Simulation summary

## YZnSi (P-6m2)
r²SCAN+rVV10 results
cell volume per atom: 19.4 Å3/atom

## Mn2 Na1 Sb1 Se1 (P4mm)
r2SCAN meta-GGA results
me*: 1.06 m_0

## As1 Pd5 Sn1 (P4/mmm)
r2SCAN meta-GGA results
magnetic moment per atom: 0.00 μB/atom

## MnGeTe2 (I41/amd)
r²SCAN+rVV10 results
magnetic moment per atom: 0.00 μB/atom

## Ag2 Cd5 In4 Se12 (P2₁)
r²SCAN+rVV10 results
ρ: 5.57 g/cm³
decomposition energy (negative if stable): 7 meV atom⁻¹
atomisation energy per atom: 3.07 eV atom⁻¹

## TlSrPS4 (Pnma)
r²SCAN+rVV10 results
ρ: 4.23 g/cm³
decomposition energy (negative if stable): -19 meV atom⁻¹
atomisation energy per atom: 3.98 eV atom⁻¹

## Lu8Os3O12F24 (P-4m2)
HSE06, on the structure from r²SCAN, of the electrons alone, at long wavelengths results
refractive index from the HSE06 hybrid functional: 1.480
birefringence Δn calculated with HSE06: 0.005

## Ge3 Hg3 O17 Si5 (P1)
HSE06 hybrid DFT results
computed energy band gap: 3.11 eV

## thallium antimony telluride (TlSbTe₂) (R3̄m), temperature: 300
PET-OMat, anharmonic (SCPH), on a structure that the potential relaxed and DFT didn't results
lowest static phonon frequency in the supercell at room temperature (SCPH, machine-learned potential): 16 cm⁻¹
static-limit frequency of the lowest-lying mode that doubles the unit cell, from SCPH at room temperature with a machine-learned force field: 22 cm⁻¹
static frequency of the lowest-lying zone-centre optic mode, provided it is polar, at room temperature by SCPH with a machine-learning interatomic potential: 36 cm⁻¹
σ^A(300 K) from SCPH using an ML potential: 0.40
MLIP-based SCPH lattice vibrational free energy at room temperature: -96.3 meV atom⁻¹
dynamical stabilization temperature (SCPH, machine-learned potential): 0.0 K

## CsPdPSe4 (I4/mcm)
r²SCAN+rVV10 results
heat of formation: -0.59 eV atom⁻¹

## Cd1 Ge1 Li2 Se4 (Pmn2₁)
r2SCAN meta-GGA results
cell volume per atom: 24.8 Å3/atom

## Ba4 Li1 O12 Ta3 (R3m)
DFT (PBEsol) results
cell volume per atom: 13.7 Å3/atom
measured: Ba4 Li1 O12 Ta3 (P63mc): volume 13.91 Å³/atom (diffraction)